Simulation summary

compound & space group & case & functional & result & experiment \\
\hline
MoAsTe & R-3m & - & DFT-HSE06 & computed least direct gap 1.20 eV & - \\
SbO2(OH) & Cc & - & DFT-HSE06 & computed least direct gap 3.22 eV & - \\
Cs2NaAsO4 & P21/m & - & DFT-r2SCAN & computed least direct gap 4.62 eV & - \\
ZnSe2O5 & Pbcn & - & DFT-HSE06 & computed least direct gap 4.41 eV & - \\
tetragonal Cs₃Ca₂Cl₇ & I4/mmm & - & DFT-HSE06 & computed least direct gap 6.77 eV & - \\
rhombohedral SrTeO₃ & R3m & - & DFT-r2SCAN & computed least direct gap 1.76 eV & - \\
trigonal SnSeS & P3̄m1 & - & DFT-HSE06 & computed least direct gap 1.73 eV & - \\
B2 CsI & - & - & DFT-HSE06 & computed least direct gap 5.05 eV & band gap = 6.3 eV (B2 (CsCl-type)) \\
rhombohedral In₂P₂S₆ & R3 & - & DFT-HSE06 & computed least direct gap 1.67 eV & - \\
trigonal CsZn₃PI₄ & P3m1 & - & DFT-HSE06 & computed least direct gap 3.24 eV & - \\
hexagonal K₃MoH₉ & P6₃/mmc & - & DFT-HSE06 & computed least direct gap 5.41 eV & - \\
trigonal BaPb₂F₆ & P3̄1m & - & DFT-r2SCAN & computed least direct gap 3.84 eV & - \\
monoclinic OsSbS & P2₁/c & - & DFT-HSE06 & computed least direct gap 2.04 eV & band gap = 1.2 eV (powder, 300 K, handbook value) \\
orthorhombic LaScO₃ & Imma & - & DFT-HSE06 & computed least direct gap 5.57 eV & LaScO3 (Pnma): band gap = 6.0 eV (onset of optical conductivity) \\
monoclinic K₃NaMo₂O₈ & C2/c & - & DFT-HSE06 & computed least direct gap 5.98 eV & - \\
rhombohedral TeCl₃F₃ & R3 & - & r²SCAN+D4 & computed least direct gap 2.77 eV & - \\
trigonal Tl₂SrO₂ & P3̄m1 & - & DFT-HSE06 & computed least direct gap 2.69 eV; density 8.07 g/cm³; energy above competing phases -27 meV/atom & - \\
CsKO & P4/nmm & - & DFT-HSE06 & computed least direct gap 2.89 eV & - \\
monoclinic AlSbI₅ & C2 & non-spin-polarized & r²SCAN+D4 & computed least direct gap 1.98 eV & - \\
CaBiO2Cl & Cmcm & - & DFT-r2SCAN & computed least direct gap 4.21 eV & - \\
monoclinic Na₃Mg₂TaO₆ & C2/m & - & DFT-r2SCAN & computed least direct gap 5.08 eV & - \\
rhombohedral SrCaZr₂O₆ & R3 & - & DFT-PBEsol & computed least direct gap 4.27 eV & - \\
Rb2AlH5 & P4/mmm & - & DFT-HSE06 & computed least direct gap 3.70 eV & - \\
monoclinic MgZn₃Ti₂O₈ & C2/m & - & DFT-HSE06 & computed least direct gap 3.45 eV & - \\